Q: What does PBEsol+SOC give for InCdCrF₆ (space group P312, no. 149)?
A: The net spin moment is 0.3 Bohr magnetons per atom.

Task: estimate the r2SCAN+rVV10 result for arsenic(III) selenide (space group C2/m, no. 12) (uniaxial [100] strain of -1.5%).
Answer: calculated bandgap energy 0.7 eV
In experiments on unstrained As2Se3 (amorphous), the optical gap is 1.76 eV (298 K, Tauc gap).

Task: estimate the SOGGA result for Al₃NiCoIrZr₃ (space group P-6, no. 174).
Answer: formation enthalpy -0.7 eV/atom

Task: estimate the r2SCAN meta-GGA result for trigonal barium silicide (at 1 gigapascals).
Answer: calculated bandgap energy 0.0 eV
Measurements on BaSi2 (Pnma) at ambient pressure find a band gap of 1.24 eV (diffuse reflectance).

Task: estimate the DFT (PBEsol) result for Nb₂Ta₂CN (space group Imm2, no. 44) (in the Ta₂Mo₂CN lattice).
Answer: density of states within about 0.2 eV of the Fermi energy 0.737 states/eV per atom, direction-averaged Drude plasma frequency 4.077 eV and bulk resistivity × MFP, directional mean 10.15 10⁻¹⁶ Ω m²

Task: estimate the RPA@r2SCAN result for HfLiNO (space group Pmmn, no. 59).
Answer: formation enthalpy -2.3 eV/atom

Task: estimate the HSE06 hybrid DFT result for VGeAs (space group I4mm, no. 107) (remark: doubtful: the run may have ended in a false, metastable or unconverged electronic or spin state).
Answer: formation enthalpy -0.2 eV/atom

Q: What does DFT-LDA give for TiWN (space group C2/m, no. 12)?
A: The density of states within about 0.2 eV of the Fermi energy is 0.643 states/eV per atom.